crystal  space group  method  magnetic moment [μB per atom]  experiment
La3CoGa3  C2/m  r2SCAN  0.0  -
ZrMnP  Pnma  r2SCAN  0.7  net moment = 0.633 μB/atom (at 50 K, by magnetometry, on a single crystal)